Q: What does SevenNet-0 (machine-learned potential) give for Hf2Ti3VIn2C2 (Fmmm)?
A: The heat of formation is -0.51 eV per atom.

Q: What does BLYP give for LaCoIrGe2 (I-4m2)?
A: The heat of formation is -0.60 eV per atom.

Task: estimate the SevenNet-0 (machine-learned potential) result for MnVCo6Ga4 (C2/m).
Answer: heat of formation -0.28 eV per atom

Q: What does r2SCAN meta-GGA give for SrNiF6 (R-3)?
A: The heat of formation is -2.71 eV per atom.

Task: estimate the HSE06 hybrid DFT result for Ca3ZnAl3Ga2 (P-62m) (remark: doubtful: it includes the strain energy of another functional's geometry).
Answer: heat of formation -0.36 eV per atom

Task: estimate the DFT-LDA result for Sc2InC (R3m) (remark: doubtful: it includes the strain energy of another functional's geometry).
Answer: heat of formation -0.58 eV per atom

Task: estimate the vdW-DF2 result for Sr3Zn2O5 (Immm).
Answer: heat of formation -2.67 eV per atom

Q: What does PET-OMAD-S (machine-learned potential) give for CaRhGa3 (I4mm)?
A: The heat of formation is -0.56 eV per atom.

Q: What does SG4 give for TiMoRuPt (Ama2)?
A: The heat of formation is -0.33 eV per atom.

Task: estimate the r2SCAN meta-GGA result for HfTi3Ta4Ge4 (I4mm).
Answer: heat of formation -0.51 eV per atom

Q: What does SevenNet-l3i5 (machine-learned potential) give for CdY2PbO6 (R3)?
A: The heat of formation is -2.22 eV per atom.

Q: What does r2SCAN meta-GGA give for tetraindium tritelluride (R-3m)?
A: The heat of formation is -0.35 eV per atom.
Experiment gives In4Te3 (Pnnm) a formation enthalpy of -235.5 kJ/mol (powder, 298.15 K, bomb calorimetry of the reaction with Te to InTe).